Calculated properties

Calculations on Pb3SnTi2O9 (Pmm2) (+2.4% biaxial strain in the (010) plane) with DFT (PBE) yield a volume per atom of 15.1 Å3/atom.
With MACE-MPA-0 (machine-learned potential), we obtain for LiMgPtSn (F-43m) a formation energy of -0.67 eV/atom.
Calculations on tetragonal VIn₂Ga (P4₂/mnm) with DFT (PBE) yield a net magnetization of 0.23 Bohr magnetons per atom.
Calculations on tetragonal Cs₂PbGeI₆ (P4/mmm) (at 3 GPa) with AM05 yield a calculated energy gap of 0.32 eV.
With DFT (PBE), we obtain for hexagonal LuIn₂GaO₆ (P6̄m2) (remark: doubtful) a direction-averaged hole mass m_h (harmonic mean) of 1.893 mₑ.
Calculations on rhombohedral Mg₂CoZn₂O₅ (R3̄m) with PBE+U yield a formation energy of -2.13 eV/atom.
Calculations on orthorhombic Hf₃ZrN₂ (Amm2) ((100) biaxial strain, ε = -1.5%) with DFT (PBE) yield a volume per atom of 15.3 Å3/atom.
Calculations on tetragonal CdTiO₂Se (P4/mmm) with optB86b-vdW yield a volume per atom of 15.8 Å3/atom.
With PET-OMAD-S+D3(BJ) (machine-learned potential), we obtain for tetragonal Cu₂GaAlS₄ (I4̄) ((001) biaxial strain, ε = +2.25%) a volume per atom of 17.9 Å3/atom.
Calculations on trigonal InAlNSb (P3m1) with MS2 (remark: doubtful) yield an avg. Fermi velocity v_F of 4.813 10⁵ m/s.
With rev-vdW-DF2, we obtain for trigonal Sc₂Ge₂Te₅ (P3̄m1) ((0001) biaxial strain, ε = +0.75%) an energy relative to the unstrained structure of 0.768 meV/atom and a mean in-plane stress (negative in compression) of 0.607 GPa.
Calculations on a two-dimensional crystal of GeSb₂SeTe₃ with RPBE (remark: doubtful) yield an EA of 3.83 eV.
Calculations on hexagonal TiAl (P6̄m2) (+1.6% equibiaxial strain in (112̄0), other strain components zero) with EAM (force field) (remark: without LO-TO splitting) yield a top zone-centre optical mode of 256 1/cm.
With DFT (PBEsol), we obtain for tetragonal Fe₃Co₃Mg₂C₂ (P4mm) (under uniaxial strain of +0.5% in the [110] direction) a net magnetization of 0.51 Bohr magnetons per atom.
Calculations on InAl2As3 (P3m1) with DFT (r2SCAN) yield a direction-averaged hole mass m_h (harmonic mean) of 0.217 mₑ, a VRH shear modulus G of 38.56 GPa, a Hill-averaged Young's modulus of 97.58 GPa, an elastic modulus C11 of 127.2 GPa and an elastic modulus C12 of 43.11 GPa.
Calculations on orthorhombic Li₄ZrS₃O (Cmc2₁) ([100] axis strained by +1.6%, remaining dimensions unchanged) with HSE06@PBE yield a calculated E_g^dir of 3.846 eV.
Calculations on hexagonal SnSSe (P6₃mc) ((0001) biaxial strain, ε = -0.8%) with PBE+D3(BJ) yield a strain perpendicular to the (0001) plane of 0.718 %.
With DFT (PBEsol), we obtain for a two-dimensional crystal of Mn₂AsPTe₆ a net magnetization of 0.39 Bohr magnetons per atom.
Calculations on Ni2GeSi (P21) (+1% biaxial strain in the (001) plane) with PET-MAD-S 1.6 (machine-learned potential) (remark: doubtful: it relaxed to a cell whose proportions differ from the given one's by over 8%) yield an energy relative to the unstrained structure of 0.444 meV/atom and a mean in-plane stress (negative in compression) of 0.461 GPa.
With EAM (force field), we obtain for cubic PtCu₂ (Fm3̄m) an elastic modulus C11 of 123.8 GPa, an elastic modulus C12 of 130.1 GPa and an elastic modulus C44 of -24.07 GPa.
Calculations on anhydrite (CaSO₄) (Cmcm) ((010) biaxial strain, ε = -3%) with DFT (PBEsol) (remark: without LO-TO splitting) yield a top zone-centre optical mode of 1126 1/cm. As measured, unstrained CaSO4 (Cmcm) has a highest zone-centre phonon of 1160 cm⁻¹ (Raman).
With DFT (PBEsol), we obtain for B1 TaC (remark: without LO-TO splitting) a top zone-centre optical mode of 561 1/cm.
Calculations on Mg3PdCu8 (P-4m2) (+2.25% shear strain between [100] and [001]) with MACE-MPA-0 (machine-learned potential) yield an energy relative to the unstrained structure of 1.138 meV/atom and a shearing stress (τ) of 1.146 GPa.
Calculations on tetragonal InSnTe₂ (P4/mmm) with LAK yield a volume per atom of 33.9 Å3/atom.
With GFN1-xTB (tight binding), we obtain for orthorhombic AlB₃N₄ (Pmm2) (at 1.5 GPa) (remark: doubtful: it relaxed to a cell whose proportions differ from the given one's by over 8%) a calculated energy gap of 0.55 eV.
With DFT (r2SCAN), we obtain for orthorhombic ScPb₂NbO₆ (Pmm2) ([010] axis strained by +1.6%, remaining dimensions unchanged) an energy relative to the unstrained structure of 2.125 meV/atom and a uniaxial stress (tension positive) of 3.449 GPa.
With SCAN, we obtain for orthorhombic CsAlSeTe (Fmmm) (under uniaxial strain of +1.5% in the [010] direction) a calculated energy gap of 2.59 eV.
With GLLB-SC, we obtain for LiC (Immm) (-2% biaxial strain in the (001) plane) a direction-averaged hole mass m_h (harmonic mean) of 1.957 mₑ.
With rev-vdW-DF2, we obtain for CoSBr (Pmmn) a D_calc of 4.851 g/cm3, an average nearest-neighbor distance of 2.287 Å, a lattice parameter a of 3.389 Å, a b-axis lattice constant of 4.395 Å, a c lattice constant of 7.854 Å and an average nearest-neighbor distance at the 6-coordinate Co site of 2.298 Å.
With non-SCC DFTB (tight binding), we obtain for α-quartz SiO₂ (P3₂21) a volume per atom of 12.3 Å3/atom. Measurements on it find a volume of 12.56 Å³/atom (298 K, diffraction).
Calculations on cubic Cs₂TlSbBr₆ (Fm3̄m) with DFT (PBE) yield a calculated energy gap of 1.25 eV.
With DFT (PBEsol), we obtain for orthorhombic FeCo₃ (Cmmm) (under uniaxial strain of +0.75% in the [001] direction) a near-Fermi-level density of states (DOS, window half-width ≈ 0.2 eV) of 1.058 states/eV per atom, an avg. Fermi velocity v_F of 2.929 10⁵ m/s, a spin polarization ratio near the Fermi energy of -57.48 %, a highest spin magnetic moment among all atomic sites of 2.446 μB, an energy relative to the unstrained structure of 0.401 meV/atom and a uniaxial stress (tension positive) of 1.969 GPa.